Relaxed structures from a DFT study of B on Nb's site in Nb2O5 (C2/c)

They can include metastable forms and reference structures, such as a clean host or a free molecule. Learned potentials proposed many of the starting structures, and made any amorphous part.

A periodic cell (BNb47O120), relaxed in r2SCAN with forces of up to 0.20 eV/Å left:
168
Lattice="-12.7944 0 -0.0595 -3.5454 7.3394 -10.813 -3.5454 -7.3394 -10.813" pbc="T T T"
O -17.554 -0.429 -20.969
O -7.388 0.523 -19.94
O -10.235 -0.377 -19.617
B -18.873 1.061 -19.634
O -12.767 0.311 -19.147
O -15.672 -0.295 -18.755
O -18.275 0.396 -18.425
O -11.764 -2.083 -18.247
Nb -16.276 1.286 -17.656
Nb -9.951 -1.184 -17.581
Nb -6.375 -1.219 -17.589
Nb -12.716 1.299 -17.612
O -8.166 -0.502 -17.51
O -14.512 1.993 -17.496
O -17.38 -2.085 -16.994
O -17.363 2.788 -16.956
O -10.957 0.38 -16.935
O -13.482 -0.28 -16.503
O -7.079 2.142 -16.454
O -7.091 -2.759 -16.412
O -16.386 0.249 -16.117
O -9.918 2.748 -16.054
O -9.954 -2.175 -16.045
O -12.464 -2.798 -15.557
O -12.447 2.111 -15.552
O -6.075 -0.374 -15.539
Nb -13.478 -1.23 -14.966
O -8.868 -4.433 -14.865
Nb -10.651 -3.708 -14.883
Nb -7.069 -3.723 -14.87
O -15.256 -1.982 -14.912
Nb -17.045 -1.251 -14.927
O -8.87 0.476 -14.88
Nb -10.648 1.226 -14.886
Nb -7.078 1.178 -14.901
O -15.28 2.912 -14.912
Nb -17.068 3.629 -14.94
Nb -13.499 3.647 -14.903
O -11.671 -0.336 -14.266
O -5.258 -2.818 -14.208
O -5.285 2.084 -14.218
O -11.687 4.551 -14.23
O -14.192 0.302 -13.781
O -7.78 -2.169 -13.722
O -7.806 2.723 -13.722
O -14.213 5.174 -13.732
O -14.21 -4.654 -13.637
O -17.041 -5.185 -13.397
O -10.646 -2.695 -13.363
O -17.032 -0.282 -13.383
O -17.065 4.611 -13.399
O -10.657 2.193 -13.341
O -13.163 -2.025 -12.924
O -13.177 2.821 -12.864
O -6.754 -4.542 -12.822
O -6.75 0.36 -12.847
O -6.79 5.243 -12.845
Nb -11.372 -6.095 -12.184
Nb -7.789 -6.078 -12.167
O -9.595 -5.364 -12.176
Nb -4.942 -3.66 -12.152
Nb -14.057 -3.502 -12.22
Nb -7.747 -1.193 -12.183
Nb -11.286 -1.105 -12.227
O -9.518 -0.404 -12.193
Nb -14.187 1.267 -12.233
Nb -4.968 1.273 -12.169
O -15.973 1.989 -12.225
Nb -11.393 3.748 -12.182
Nb -7.813 3.703 -12.186
O -9.596 4.445 -12.183
Nb -5 6.134 -12.172
Nb -14.262 6.197 -12.209
O -15.918 -3.023 -12.119
O -12.377 0.392 -11.567
O -12.463 -4.558 -11.502
O -5.944 -2.095 -11.511
O -6 2.808 -11.515
O -12.431 5.277 -11.512
O -14.89 -0.308 -11.079
O -14.94 4.608 -11.069
O -8.481 -2.709 -11.037
O -8.521 2.172 -11.011
O -8.521 7.06 -11.012
O -11.352 -2.119 -10.737
O -11.374 2.748 -10.658
O -11.419 -7.044 -10.627
O -4.913 -4.668 -10.633
O -4.945 0.286 -10.634
O -4.965 5.175 -10.623
O -13.909 -2.873 -10.181
O -13.894 2.075 -10.185
O -7.467 -5.244 -10.143
O -7.463 -0.352 -10.139
O -7.495 4.537 -10.137
O -14.441 -6.389 -10.018
O -10.247 -4.4 -9.523
Nb -12.055 -3.7 -9.487
Nb -8.465 -3.715 -9.504
O -3.881 -2.002 -9.46
Nb -14.901 -1.271 -9.528
Nb -5.663 -1.246 -9.461
O -10.299 0.457 -9.501
Nb -12.083 1.186 -9.514
Nb -8.507 1.176 -9.482
O -3.914 2.887 -9.472
Nb -14.921 3.616 -9.542
Nb -5.695 3.629 -9.464
O -10.311 5.378 -9.48
Nb -12.099 6.075 -9.494
Nb -8.505 6.088 -9.473
Nb -5.584 -6.201 -9.445
O -13.119 -0.348 -8.87
O -13.134 4.529 -8.86
O -6.678 -2.781 -8.816
O -6.711 2.086 -8.813
O -12.818 -5.136 -8.646
O -15.498 -4.844 -8.427
O -9.204 -2.143 -8.33
O -2.839 0.252 -8.306
O -9.235 2.716 -8.313
O -2.882 5.127 -8.293
O -11.999 -2.599 -8.008
O -12.082 2.17 -7.976
O -5.717 -5.151 -7.944
O -5.664 -0.27 -7.921
O -5.692 4.604 -7.922
O -14.572 -2.16 -7.518
O -14.603 2.79 -7.485
O -8.189 -4.486 -7.44
O -8.19 0.372 -7.438
Nb -2.766 -3.734 -6.869
Nb -6.355 -3.608 -6.78
O -4.542 -2.958 -6.828
Nb -12.762 -1.18 -6.816
Nb -9.211 -1.179 -6.794
O -10.993 -0.421 -6.767
Nb -6.397 1.272 -6.76
Nb -2.826 1.251 -6.774
O -4.609 1.99 -6.766
Nb -12.804 3.7 -6.815
Nb -9.233 3.71 -6.784
O -11.023 4.434 -6.804
O -13.827 0.351 -6.17
O -7.399 -2.066 -6.114
O -7.428 2.81 -6.108
O -9.939 -2.705 -5.623
O -3.56 -0.285 -5.609
O -9.958 2.198 -5.586
O -12.788 -2.172 -5.284
O -12.802 2.721 -5.278
O -6.39 0.296 -5.219
O -2.528 -2.827 -4.775
O -8.911 -0.337 -4.729
O -2.519 2.066 -4.722
O -5.332 -1.99 -4.083
Nb -7.113 -1.259 -4.074
Nb -3.533 -1.292 -4.094
O -11.726 0.452 -4.101
Nb -13.517 1.165 -4.117
Nb -9.945 1.188 -4.068
O -1.749 -0.375 -3.412
O -8.146 2.103 -3.389
O -4.241 0.261 -2.88
O -7.115 -0.28 -2.521
O -9.639 0.359 -2.031
O -12.489 -0.423 -1.426
O -2.441 0.35 -0.663

A periodic cell (BNb47O120, charge +2, atomic moments summing to 1.7 μB), relaxed in r2SCAN with forces of up to 0.14 eV/Å left:
168
Lattice="-12.7944 0 -0.0595 -3.5454 7.3394 -10.813 -3.5454 -7.3394 -10.813" pbc="T T T"
O -17.634 -0.197 -20.989
O -7.362 0.621 -19.88
O -10.204 -0.374 -19.626
O -12.772 0.285 -19.181
B -6.459 1.224 -19.039
O -15.753 -0.31 -18.84
O -18.397 0.475 -18.302
O -11.721 -2.094 -18.236
Nb -16.328 1.29 -17.687
Nb -9.93 -1.211 -17.553
Nb -12.742 1.262 -17.643
O -14.544 1.958 -17.566
Nb -6.395 -1.324 -17.528
O -8.15 -0.504 -17.505
O -17.377 -2.106 -16.997
O -10.954 0.357 -16.951
O -17.355 2.798 -16.945
O -13.49 -0.302 -16.53
O -7.125 -2.806 -16.419
O -7.104 2.171 -16.393
O -16.395 0.224 -16.169
O -9.941 2.732 -16.057
O -9.925 -2.188 -16.015
O -12.451 -2.807 -15.552
O -12.445 2.047 -15.592
O -6.074 -0.397 -15.527
Nb -13.479 -1.239 -14.979
Nb -13.463 3.571 -14.981
Nb -10.655 -3.724 -14.874
O -15.249 -1.993 -14.916
Nb -17.035 -1.25 -14.932
O -8.861 0.444 -14.868
Nb -10.626 1.174 -14.903
Nb -7.063 1.162 -14.883
O -15.258 2.86 -14.938
Nb -17.025 3.597 -14.929
O -8.868 -4.454 -14.833
Nb -7.075 -3.749 -14.834
O -11.661 -0.363 -14.265
O -11.72 4.544 -14.25
O -5.258 -2.821 -14.208
O -5.274 2.075 -14.214
O -14.295 5.157 -13.921
O -14.18 0.302 -13.802
O -7.777 -2.173 -13.722
O -7.804 2.711 -13.709
O -14.213 -4.677 -13.623
O -17.04 -5.186 -13.389
O -10.654 -2.718 -13.352
O -17.018 -0.28 -13.391
O -10.671 2.175 -13.366
O -17.046 4.596 -13.394
O -13.167 -2.027 -12.938
O -13.197 2.837 -12.893
O -6.761 -4.544 -12.814
O -6.744 0.353 -12.83
O -6.769 5.245 -12.831
Nb -14.226 6.037 -12.374
Nb -14.18 1.261 -12.251
Nb -11.378 -6.118 -12.194
Nb -4.93 -3.642 -12.168
Nb -14.057 -3.491 -12.23
Nb -7.743 -1.197 -12.18
Nb -11.285 -1.128 -12.215
O -9.524 -0.42 -12.175
Nb -4.957 1.264 -12.158
O -15.961 1.986 -12.227
Nb -11.376 3.706 -12.221
Nb -7.798 3.696 -12.185
O -9.596 4.429 -12.187
Nb -4.965 6.13 -12.166
Nb -7.783 -6.077 -12.142
O -9.606 -5.397 -12.13
O -15.917 -3.008 -12.131
O -12.376 0.382 -11.573
O -12.506 -4.612 -11.495
O -5.956 -2.104 -11.512
O -5.983 2.802 -11.511
O -12.433 5.281 -11.507
O -14.893 -0.315 -11.091
O -14.894 4.645 -11.062
O -8.498 -2.725 -11.041
O -8.51 2.175 -11.006
O -8.495 7.032 -11.017
O -11.401 -2.166 -10.736
O -11.376 2.741 -10.677
O -11.468 -7.119 -10.641
O -4.9 -4.656 -10.639
O -4.943 0.274 -10.626
O -4.943 5.17 -10.617
O -14.361 -6.344 -10.325
O -13.934 -2.892 -10.181
O -13.887 2.074 -10.196
O -7.465 -5.246 -10.131
O -7.463 -0.362 -10.137
O -7.455 4.52 -10.137
Nb -5.629 -6.137 -9.468
O -10.282 -4.41 -9.507
Nb -12.095 -3.723 -9.47
Nb -8.506 -3.697 -9.495
O -3.884 -2 -9.457
Nb -14.906 -1.263 -9.539
Nb -5.668 -1.258 -9.453
O -10.292 0.454 -9.509
Nb -12.076 1.166 -9.523
Nb -8.495 1.173 -9.483
O -3.878 2.89 -9.474
Nb -14.888 3.611 -9.54
Nb -5.665 3.61 -9.459
Nb -11.91 5.961 -9.496
Nb -8.387 6.087 -9.465
O -10.195 5.271 -9.399
O -13.111 -0.367 -8.874
O -13.095 4.526 -8.892
O -6.699 -2.794 -8.814
O -6.696 2.079 -8.807
O -12.962 -5.196 -8.736
O -9.22 -2.136 -8.346
O -2.833 0.264 -8.311
O -9.22 2.702 -8.302
O -2.827 5.158 -8.314
O -2.857 -4.748 -8.167
O -12.047 -2.659 -7.977
O -12.078 2.159 -7.987
O -5.738 -5.15 -7.942
O -5.664 -0.28 -7.915
O -5.665 4.6 -7.925
O -14.595 -2.107 -7.493
O -14.596 2.799 -7.503
O -8.211 -4.505 -7.444
O -8.187 0.362 -7.437
Nb -6.409 -3.611 -6.771
O -4.607 -2.895 -6.767
Nb -12.759 -1.175 -6.803
Nb -9.22 -1.174 -6.798
O -10.997 -0.421 -6.774
Nb -6.391 1.261 -6.758
Nb -2.818 1.252 -6.777
O -4.603 1.98 -6.758
Nb -12.782 3.676 -6.816
Nb -9.218 3.704 -6.783
O -11.011 4.433 -6.812
Nb -2.815 -3.55 -6.672
O -13.825 0.355 -6.167
O -7.421 -2.067 -6.109
O -7.419 2.799 -6.094
O -9.927 -2.759 -5.684
O -3.546 -0.287 -5.591
O -9.953 2.202 -5.583
O -12.801 -2.172 -5.277
O -12.787 2.715 -5.275
O -6.39 0.284 -5.214
O -2.531 -2.824 -4.734
O -8.921 -0.345 -4.738
O -2.515 2.067 -4.713
O -5.335 -1.985 -4.061
Nb -7.121 -1.258 -4.08
O -11.729 0.443 -4.107
Nb -13.514 1.164 -4.11
Nb -9.954 1.188 -4.068
Nb -3.552 -1.246 -4.044
O -1.74 -0.375 -3.397
O -8.146 2.077 -3.36
O -4.25 0.28 -2.873
O -7.118 -0.298 -2.514
O -9.652 0.287 -2.042
O -12.425 -0.48 -1.414
O -2.42 0.353 -0.662

A periodic cell (BNb47O120, charge +4), relaxed in r2SCAN with forces of up to 0.35 eV/Å left:
168
Lattice="-12.7944 0 -0.0595 -3.5454 7.3394 -10.813 -3.5454 -7.3394 -10.813" pbc="T T T"
O -17.786 -0.31 -20.787
O -7.258 0.316 -20.069
B -18.84 -0.334 -19.678
O -10.191 -0.357 -19.63
O -12.767 0.315 -19.18
O -15.668 -0.291 -18.833
O -18.277 0.271 -18.416
O -11.724 -2.073 -18.248
Nb -16.478 1.153 -17.697
Nb -12.858 1.32 -17.666
O -14.681 1.938 -17.715
Nb -9.966 -1.155 -17.557
O -8.154 -0.48 -17.488
Nb -6.467 -1.346 -17.281
O -10.984 0.377 -16.95
O -17.438 2.775 -17.001
O -17.357 -2.116 -16.926
O -13.506 -0.245 -16.531
O -7.098 2.15 -16.492
O -7.13 -2.887 -16.419
O -16.387 0.253 -16.124
O -9.903 2.755 -16.079
O -9.92 -2.168 -16.03
O -12.44 -2.77 -15.561
O -6.073 -0.369 -15.564
O -12.453 2.09 -15.62
Nb -13.457 -1.2 -14.988
Nb -10.62 1.242 -14.953
Nb -10.649 -3.677 -14.882
O -15.221 -1.991 -14.893
Nb -17.001 -1.299 -14.895
O -8.854 0.483 -14.893
Nb -7.088 1.257 -14.892
O -15.198 2.858 -14.907
Nb -16.929 3.595 -14.912
Nb -13.409 3.637 -14.943
O -8.862 -4.453 -14.823
Nb -7.07 -3.839 -14.744
O -11.647 -0.332 -14.262
O -5.26 2.096 -14.257
O -5.247 -2.822 -14.187
O -11.686 4.562 -14.24
O -7.759 -2.155 -13.754
O -14.173 0.321 -13.801
O -14.259 5.181 -13.831
O -7.779 2.752 -13.741
O -14.186 -4.659 -13.641
O -17.018 -5.173 -13.384
O -10.638 -2.678 -13.352
O -17.016 -0.273 -13.394
O -10.661 2.193 -13.389
O -17.02 4.598 -13.4
O -13.137 -1.992 -12.951
O -6.735 0.368 -12.875
O -13.163 2.846 -12.87
O -6.745 -4.525 -12.796
O -6.778 5.292 -12.831
Nb -14.018 -3.464 -12.26
Nb -11.241 -1.016 -12.3
Nb -14.191 1.288 -12.257
Nb -14.227 6.101 -12.29
Nb -11.378 -6.103 -12.204
Nb -7.686 -1.201 -12.207
O -9.487 -0.389 -12.19
Nb -4.958 1.288 -12.18
O -15.968 2.019 -12.244
Nb -11.366 3.717 -12.197
Nb -7.782 3.734 -12.179
O -9.576 4.436 -12.198
Nb -4.955 6.143 -12.173
O -9.588 -5.36 -12.105
Nb -4.873 -3.656 -12.136
O -15.889 -2.984 -12.137
Nb -7.795 -6.025 -11.998
O -12.353 0.417 -11.575
O -12.431 -4.524 -11.528
O -5.94 -2.109 -11.528
O -5.975 2.821 -11.528
O -12.409 5.289 -11.497
O -8.483 -2.718 -11.052
O -14.877 -0.257 -11.081
O -14.891 4.642 -11.054
O -8.494 2.185 -11.028
O -8.495 7.036 -11.031
O -11.332 -2.065 -10.734
O -11.353 2.752 -10.655
O -11.485 -7.067 -10.642
O -4.82 -4.688 -10.61
O -4.935 0.301 -10.641
O -4.933 5.168 -10.635
O -14.233 -6.187 -10.514
O -13.871 -2.811 -10.225
O -13.891 2.12 -10.191
O -7.42 -5.239 -10.13
O -7.443 -0.354 -10.149
O -7.454 4.539 -10.149
Nb -11.934 -3.512 -9.599
Nb -5.406 -6.233 -9.458
O -14.403 -5.319 -9.545
O -10.253 -4.408 -9.511
Nb -8.439 -3.682 -9.504
O -3.87 -1.992 -9.508
Nb -14.903 -1.249 -9.547
Nb -5.645 -1.221 -9.468
O -10.27 0.477 -9.482
Nb -12.042 1.174 -9.512
Nb -8.459 1.195 -9.501
Nb -14.83 3.641 -9.516
Nb -11.933 6.004 -9.519
O -3.839 2.985 -9.4
Nb -5.644 3.644 -9.448
O -10.207 5.327 -9.433
Nb -8.376 6.106 -9.449
O -13.116 -5.099 -8.862
O -13.079 -0.371 -8.854
O -6.671 -2.799 -8.841
O -6.68 2.092 -8.818
O -13.084 4.551 -8.846
O -15.534 5.595 -8.485
O -9.198 -2.135 -8.354
O -2.793 0.28 -8.306
O -9.204 2.72 -8.317
O -5.596 -5.195 -7.966
O -12.011 -2.674 -7.989
O -12.1 2.168 -7.979
O -5.642 -0.279 -7.92
O -5.656 4.636 -7.925
O -8.173 -4.516 -7.457
O -14.603 -2.16 -7.538
O -14.631 2.889 -7.477
O -8.164 0.37 -7.442
O -4.535 -2.977 -6.891
Nb -6.383 -3.647 -6.839
Nb -12.745 -1.159 -6.828
Nb -9.174 -1.179 -6.806
O -10.984 -0.453 -6.765
Nb -6.386 1.277 -6.764
Nb -2.801 1.277 -6.778
O -4.589 1.974 -6.771
Nb -12.764 3.703 -6.795
Nb -9.204 3.705 -6.793
O -10.996 4.445 -6.798
Nb -2.768 -3.413 -6.38
O -13.803 0.355 -6.166
O -7.374 -2.086 -6.142
O -7.406 2.818 -6.097
O -9.912 -2.736 -5.67
O -3.53 -0.27 -5.6
O -9.935 2.202 -5.596
O -12.834 -2.22 -5.321
O -12.77 2.705 -5.27
O -6.358 0.297 -5.221
O -2.566 -2.747 -4.655
O -8.883 -0.34 -4.745
O -2.503 2.058 -4.697
O -5.309 -1.968 -4.068
Nb -7.094 -1.238 -4.087
O -11.688 0.436 -4.101
Nb -13.454 1.167 -4.105
Nb -9.913 1.198 -4.076
Nb -3.624 -1.031 -3.944
O -1.717 -0.355 -3.393
O -8.124 2.107 -3.377
O -4.269 0.409 -2.864
O -7.081 -0.267 -2.524
O -9.615 0.315 -2.038
O -12.43 -0.446 -1.441
O -2.394 0.359 -0.648

A periodic cell (BNb47O120, charge -1, atomic moments summing to 0.8 μB), relaxed in r2SCAN with forces of up to 0.30 eV/Å left:
168
Lattice="-12.7944 0 -0.0595 -3.5454 7.3394 -10.813 -3.5454 -7.3394 -10.813" pbc="T T T"
O -17.771 -0.164 -21.102
O -7.261 0.539 -20.471
O -10.211 -0.355 -19.671
O -12.78 0.28 -19.151
O -15.652 -0.294 -18.795
O -11.745 -2.073 -18.262
O -18.149 0.347 -18.141
Nb -16.428 1.262 -17.677
Nb -9.944 -1.166 -17.593
Nb -6.378 -1.142 -17.608
O -8.175 -0.419 -17.636
Nb -12.8 1.277 -17.61
O -14.564 1.944 -17.565
O -17.387 -2.093 -16.97
O -17.375 2.826 -16.955
O -10.975 0.354 -16.939
O -13.495 -0.309 -16.461
O -7.116 -2.714 -16.431
O -7.102 2.147 -16.434
O -9.933 -2.162 -16.061
O -16.34 0.278 -16.079
O -9.946 2.704 -16.065
O -12.465 -2.813 -15.564
O -12.475 2.066 -15.573
O -6.101 -0.378 -15.513
O -8.87 -4.424 -14.884
Nb -10.651 -3.706 -14.903
Nb -7.074 -3.683 -14.903
O -15.283 -2.006 -14.905
Nb -13.498 -1.271 -14.923
Nb -17.047 -1.215 -14.95
O -8.887 0.45 -14.882
Nb -10.667 1.177 -14.897
Nb -7.098 1.183 -14.896
O -15.295 2.891 -14.926
Nb -17.088 3.622 -14.932
Nb -13.515 3.603 -14.946
O -11.7 -0.369 -14.25
O -11.712 4.53 -14.259
O -5.28 -2.8 -14.213
O -5.303 2.072 -14.215
O -14.237 5.158 -13.812
O -14.211 -4.661 -13.698
O -7.811 -2.161 -13.723
O -14.212 0.262 -13.745
O -7.828 2.728 -13.721
O -17.059 -5.169 -13.406
O -10.661 -2.723 -13.367
O -17.062 -0.286 -13.375
O -10.682 2.176 -13.365
O -17.075 4.579 -13.373
O -13.206 -2.134 -12.861
O -13.205 2.812 -12.884
O -6.782 -4.523 -12.838
O -6.793 0.362 -12.827
O -6.808 5.261 -12.83
Nb -14.239 6.149 -12.286
Nb -11.368 -6.098 -12.237
Nb -7.779 -6.064 -12.182
O -9.597 -5.368 -12.169
Nb -14.145 -3.662 -12.169
Nb -4.976 -3.606 -12.197
Nb -11.369 -1.18 -12.194
Nb -7.808 -1.189 -12.181
O -9.588 -0.451 -12.189
Nb -14.213 1.254 -12.212
Nb -4.996 1.261 -12.165
O -15.997 1.978 -12.225
Nb -11.415 3.726 -12.217
Nb -7.831 3.708 -12.186
O -9.621 4.437 -12.194
Nb -5.012 6.128 -12.187
O -15.951 -2.992 -12.136
O -12.399 0.37 -11.554
O -12.423 -4.581 -11.516
O -5.979 -2.067 -11.521
O -6.015 2.815 -11.522
O -12.453 5.288 -11.539
O -14.939 4.638 -11.085
O -14.949 -5.442 -10.952
O -8.488 -2.743 -11.028
O -14.9 -0.292 -11.041
O -8.532 2.174 -11.019
O -8.529 7.061 -11.027
O -11.459 -7.067 -10.679
O -4.981 -4.604 -10.662
O -11.354 -2.164 -10.689
O -11.389 2.75 -10.682
O -4.984 0.292 -10.623
O -4.977 5.182 -10.629
B -15.259 -6.576 -10.247
O -13.887 -2.851 -10.16
O -13.902 2.106 -10.187
O -7.435 -5.276 -10.129
O -7.501 -0.364 -10.136
O -7.504 4.538 -10.139
Nb -5.561 -6.158 -9.499
O -10.272 -4.436 -9.5
Nb -12.102 -3.753 -9.455
Nb -8.497 -3.751 -9.494
O -3.909 -1.973 -9.468
Nb -14.907 -1.295 -9.504
Nb -5.698 -1.265 -9.466
O -10.314 0.473 -9.505
Nb -12.109 1.192 -9.512
Nb -8.526 1.178 -9.485
O -3.91 2.909 -9.485
Nb -5.699 3.627 -9.474
Nb -14.928 3.665 -9.534
O -10.309 5.37 -9.467
Nb -12.05 6.08 -9.517
Nb -8.475 6.113 -9.479
O -13.112 -0.345 -8.866
O -13.126 4.563 -8.884
O -6.696 -2.817 -8.818
O -6.718 2.084 -8.823
O -12.95 -5.217 -8.735
O -2.886 -4.507 -8.369
O -9.214 -2.171 -8.348
O -2.842 0.282 -8.317
O -9.238 2.732 -8.327
O -2.839 5.189 -8.334
O -5.646 -5.191 -7.963
O -12.049 -2.682 -7.962
O -12.091 2.191 -7.987
O -5.69 -0.278 -7.932
O -5.686 4.611 -7.941
O -8.202 -4.542 -7.458
O -14.583 -2.061 -7.497
O -8.21 0.363 -7.453
O -14.611 2.818 -7.498
Nb -2.816 -3.685 -6.849
Nb -6.379 -3.635 -6.787
O -4.635 -2.91 -6.757
Nb -12.802 -1.199 -6.807
Nb -9.235 -1.193 -6.815
O -11.01 -0.45 -6.804
Nb -6.405 1.268 -6.776
Nb -2.828 1.262 -6.785
O -4.622 1.99 -6.781
Nb -12.818 3.723 -6.811
Nb -9.234 3.728 -6.798
O -11.022 4.444 -6.808
O -13.829 0.37 -6.17
O -7.426 -2.093 -6.127
O -7.428 2.813 -6.127
O -9.956 -2.747 -5.665
O -3.561 -0.276 -5.625
O -9.952 2.19 -5.632
O -12.803 -2.156 -5.255
O -12.797 2.729 -5.286
O -6.402 0.281 -5.241
O -8.926 -0.359 -4.768
O -2.529 -2.788 -4.656
O -2.522 2.096 -4.736
O -5.349 -1.997 -4.073
Nb -7.126 -1.283 -4.105
Nb -3.554 -1.267 -4.092
O -11.736 0.459 -4.139
Nb -13.53 1.179 -4.125
Nb -9.953 1.177 -4.115
O -1.762 -0.359 -3.416
O -8.139 2.086 -3.422
O -4.261 0.285 -2.896
O -7.113 -0.296 -2.553
O -9.633 0.332 -2.104
O -12.482 -0.47 -1.531
O -2.448 0.363 -0.709

A periodic cell (BNb47O120, charge +1, atomic moments summing to 0.9 μB), relaxed in r2SCAN with forces of up to 0.22 eV/Å left:
168
Lattice="-12.7944 0 -0.0595 -3.5454 7.3394 -10.813 -3.5454 -7.3394 -10.813" pbc="T T T"
O -17.626 -0.296 -20.95
O -7.386 0.556 -19.917
O -10.224 -0.374 -19.622
B -18.962 1.119 -19.477
O -12.767 0.304 -19.161
O -15.676 -0.307 -18.78
O -18.3 0.418 -18.384
O -11.744 -2.085 -18.237
Nb -16.295 1.282 -17.674
Nb -6.385 -1.251 -17.56
Nb -9.943 -1.196 -17.56
Nb -12.728 1.286 -17.623
O -8.161 -0.498 -17.507
O -14.527 1.985 -17.535
O -17.383 -2.095 -16.99
O -17.357 2.79 -16.964
O -10.958 0.371 -16.94
O -13.489 -0.285 -16.512
O -7.106 -2.769 -16.409
O -7.089 2.151 -16.434
O -16.391 0.239 -16.144
O -9.93 2.744 -16.053
O -9.938 -2.178 -16.026
O -12.458 -2.798 -15.554
O -12.449 2.086 -15.568
O -6.075 -0.381 -15.532
Nb -13.478 -1.231 -14.969
Nb -10.655 -3.717 -14.874
Nb -7.07 -3.731 -14.856
O -15.254 -1.983 -14.911
Nb -17.041 -1.25 -14.928
O -8.869 0.466 -14.872
Nb -10.642 1.208 -14.888
Nb -7.074 1.173 -14.893
O -15.275 2.895 -14.927
Nb -17.058 3.62 -14.939
Nb -13.489 3.613 -14.936
O -8.87 -4.438 -14.845
O -11.668 -0.346 -14.26
O -5.26 -2.818 -14.204
O -5.285 2.082 -14.218
O -11.705 4.55 -14.235
O -14.19 0.307 -13.791
O -14.247 5.17 -13.803
O -7.781 -2.168 -13.719
O -7.81 2.72 -13.719
O -14.214 -4.656 -13.638
O -17.049 -5.187 -13.393
O -10.654 -2.703 -13.356
O -17.028 -0.277 -13.388
O -17.062 4.603 -13.398
O -10.667 2.188 -13.348
O -13.171 -2.024 -12.926
O -13.191 2.831 -12.873
O -6.763 -4.542 -12.817
O -6.75 0.358 -12.839
O -6.785 5.242 -12.841
Nb -14.245 6.14 -12.277
Nb -11.378 -6.105 -12.183
Nb -7.786 -6.08 -12.163
O -9.604 -5.383 -12.151
Nb -4.94 -3.653 -12.159
Nb -14.059 -3.496 -12.226
Nb -7.745 -1.196 -12.179
Nb -11.286 -1.115 -12.216
O -9.522 -0.411 -12.177
Nb -14.188 1.262 -12.238
Nb -4.967 1.271 -12.164
O -15.971 1.99 -12.224
Nb -11.395 3.735 -12.198
Nb -7.812 3.699 -12.186
O -9.603 4.438 -12.182
Nb -4.991 6.135 -12.169
O -15.922 -3.02 -12.122
O -12.379 0.389 -11.567
O -12.491 -4.587 -11.499
O -5.952 -2.1 -11.509
O -5.997 2.806 -11.514
O -12.438 5.292 -11.496
O -14.893 -0.312 -11.083
O -8.493 -2.715 -11.035
O -8.518 2.175 -11.007
O -14.918 4.661 -11.039
O -8.515 7.046 -11.012
O -11.382 -2.147 -10.735
O -11.382 2.75 -10.665
O -11.454 -7.082 -10.625
O -4.909 -4.665 -10.632
O -4.948 0.281 -10.63
O -4.96 5.174 -10.621
O -13.923 -2.884 -10.179
O -13.896 2.081 -10.188
O -7.469 -5.244 -10.136
O -7.465 -0.355 -10.133
O -7.48 4.532 -10.136
O -14.544 -6.389 -10.006
Nb -5.606 -6.166 -9.451
O -10.266 -4.403 -9.513
Nb -12.077 -3.716 -9.479
Nb -8.486 -3.71 -9.499
O -3.887 -2.001 -9.456
Nb -14.908 -1.269 -9.53
Nb -5.67 -1.248 -9.454
O -10.299 0.46 -9.504
Nb -12.085 1.177 -9.516
Nb -8.504 1.176 -9.48
O -3.9 2.89 -9.479
Nb -14.91 3.618 -9.531
Nb -5.684 3.622 -9.461
Nb -11.988 6.012 -9.482
Nb -8.436 6.096 -9.465
O -10.255 5.32 -9.425
O -13.116 -0.36 -8.869
O -13.118 4.534 -8.865
O -6.691 -2.786 -8.813
O -6.707 2.084 -8.809
O -12.889 -5.198 -8.722
O -2.745 -4.811 -8.303
O -9.215 -2.14 -8.334
O -2.838 0.259 -8.308
O -9.227 2.712 -8.306
O -2.872 5.131 -8.286
O -12.033 -2.65 -7.985
O -12.084 2.167 -7.981
O -5.73 -5.152 -7.939
O -5.666 -0.275 -7.914
O -5.683 4.606 -7.924
O -14.587 -2.14 -7.508
O -14.603 2.796 -7.494
O -8.199 -4.492 -7.44
O -8.191 0.369 -7.436
Nb -2.788 -3.676 -6.804
Nb -6.382 -3.604 -6.773
O -4.57 -2.94 -6.812
Nb -12.768 -1.181 -6.812
Nb -9.22 -1.176 -6.795
O -11.002 -0.426 -6.778
Nb -6.398 1.269 -6.756
Nb -2.826 1.252 -6.774
O -4.61 1.989 -6.763
Nb -12.798 3.691 -6.81
Nb -9.227 3.71 -6.781
O -11.02 4.433 -6.803
O -13.83 0.351 -6.168
O -7.413 -2.064 -6.109
O -7.425 2.808 -6.098
O -9.938 -2.724 -5.645
O -3.561 -0.285 -5.603
O -9.956 2.202 -5.587
O -12.796 -2.168 -5.279
O -12.797 2.715 -5.275
O -6.393 0.295 -5.213
O -2.532 -2.83 -4.774
O -8.918 -0.337 -4.731
O -2.519 2.067 -4.72
O -5.339 -1.986 -4.076
Nb -7.122 -1.255 -4.074
Nb -3.54 -1.284 -4.082
O -11.729 0.449 -4.103
Nb -13.519 1.162 -4.114
Nb -9.952 1.193 -4.069
O -1.749 -0.379 -3.41
O -8.146 2.092 -3.372
O -4.246 0.266 -2.879
O -7.124 -0.288 -2.511
O -9.65 0.342 -2.035
O -12.469 -0.442 -1.417
O -2.439 0.351 -0.662
